First-principles data

Compound; Symmetry; Case; experiment; Method; Remark; Result
Zr-Al compound Zr₃Al₂; P4₂/mnm; -; formation enthalpy = -245 kJ/mol, or -0.5079 eV/atom (tetragonal Al2Zr3 type (tP20), 298 K, solution calorimetry in liquid Al); PET-OMat-S (machine-learned potential); -; formation energy per atom -0.40 eV per atom
Pt-Zn-Sn compound Pt₉Zn₂Sn; P4/mmm; nickel dopant on a platinum site (site 1 of 4), 1 in every 18 substituted; -; r²SCAN+rVV10; -; substitution energy 0.24 eV
CaCu2Al; -; (11-20) film, about 10 Å thick; -; PBEsol; -; "cell parameter a 5.661 Å; b-axis lattice constant 7.029 Å; mean distance to the closest neighbouring atom 2.548 Å; thickness excluding van der Waals radii 8.396 Å"
Ta-Nb-Ni compound Ta₂Nb₃Ni; R3̄m; -; -; HSE12; -; density of electronic states g(E) within roughly 0.4 eV on either side of the Fermi level 0.714 states/eV per atom
Ag-Cu-Sn compound Ag₉Cu₃Sn₄; Pm; antimony dopant on a tin site (site 4 of 4), 1 in every 8 substituted; -; r²SCAN+SOC; -; density of electronic states g(E) within roughly 0.4 eV on either side of the Fermi level 0.270 states/eV per atom
BeZnGe₂N₄; I4̄; -; -; DD-r²SCANH; -; "calculated largest spacing between adjacent energy levels near the Fermi level 4.367 eV; calculated E_LUMO − E_HOMO 4.367 eV"
PtNiZn3; C2/c; (001) surface, 8.6 Å film; -; WC; doubtful: it includes the strain energy of another functional's geometry; E_surf 1.39 J m⁻²
ordered Ge₀.₂₅Si₀.₇₅; P31m; neutral germanium vacancy (site 1 of 2), 72 atoms/cell; -; r²SCAN; doubtful; "total spin magnetic moment of the cell 0.250 μB; largest on-site spin moment 0.069 μB"
Ti2Ru3IrAl2; P4/mmm; neutral Ti-on-Ru antisite (next to 8 Ti), 32-atom cell; -; optB86b-vdW; -; density of electronic states g(E) within roughly 0.4 eV on either side of the Fermi level 0.483 states/eV per atom
H₆CdI₂C₂N₂O₂; P1̄; germanium dopant on a carbon site, 1 in every 4 substituted; -; rSCAN; -; "calculated largest spacing between adjacent energy levels near the Fermi level 3.585 eV; calculated E_LUMO − E_HOMO 3.585 eV"
Pd-Ag compound Pd₄Ag₃; -; (101)-oriented slab, parent-cubic {771} orientation, thickness of about 8 Å, with replacement of the outermost silver by magnesium; -; HSE06; -; density of electronic states g(E) within roughly 0.2 eV on either side of the Fermi level 0.408 states/eV per atom
RhIn₂S₄ (rhodium indium sulfide); Imma; phosphorus dopant on a sulfur site (next to 3 In and 1 Rh), 1 in every 16 substituted; -; HSE06; -; substitution energy 0.74 eV